Computed values

HSEsol, of the electrons alone, at long wavelengths predicts that Ca2O8Ti3 (C2/m) has a real part of the refractive index of 2.027 and a birefringence of 0.270.

r²SCAN, of the electrons alone, at long wavelengths predicts that yttrium orthovanadate (YVO4) (I41/amd) has a real part of the refractive index of 1.991 and a birefringence of 0.189. In the lab, it shows a refractive index of 1.97 (at 800 nm) and a size of the birefringence of 0.2268 (single crystal, at 589 nm, positive uniaxial).

PBEsol+U, on the structure from r²SCAN+U, of the electrons alone, at long wavelengths predicts that Cu2GdO8Sr2Ta (I4/mcm) has a real part of the refractive index of 2.499 and a birefringence of 0.417.

r²SCAN, of the electrons alone, at long wavelengths predicts that MgAl2O4 spinel (Fd-3m) has a real part of the refractive index of 1.704 and a birefringence of 0.000. Measurements on it find a refractive index of 1.718 (powder, at 589 nm, grain immersion).

PBE0, of the electrons alone, at long wavelengths gives GeHf2O8Zr (I-42m) a real part of the refractive index of 2.081 and a birefringence of 0.059.

HSE06, of the electrons alone, at long wavelengths predicts that Al2O5V (Cmcm) has a real part of the refractive index of 1.972 and a birefringence of 0.123.

HSE06, on the structure from r²SCAN+U, of the electrons alone, at long wavelengths gives LiMnO4V (Cmcm) a real part of the refractive index of 1.998 and a birefringence of 0.091.

HSE06, on the structure from r²SCAN+U, of the electrons alone, at long wavelengths predicts that V2O3 (C2/c) has a real part of the refractive index of 2.387 and a birefringence of 0.139.

HSE06, on the structure from r²SCAN+U, of the electrons alone, at long wavelengths predicts that Gd2MoO6 (I41/acd) has a real part of the refractive index of 2.031 and a birefringence of 0.002.

HSE06, on the structure from r²SCAN+rVV10, of the electrons alone, at long wavelengths predicts that CrO5P (P4/n) has a real part of the refractive index of 1.988 and a birefringence of 0.159.

HSE06, on the structure from r²SCAN, of the electrons alone, at long wavelengths gives FeO6SbZr (P21/c) a real part of the refractive index of 2.148 and a birefringence of 0.058.

r²SCAN, of the electrons alone, at long wavelengths predicts that chalcopyrite silver aluminum sulfide has a real part of the refractive index of 2.300 and a birefringence of 0.079. When AgAlS2 (I-42d) is measured, the refractive index is 2.3 (chalcopyrite).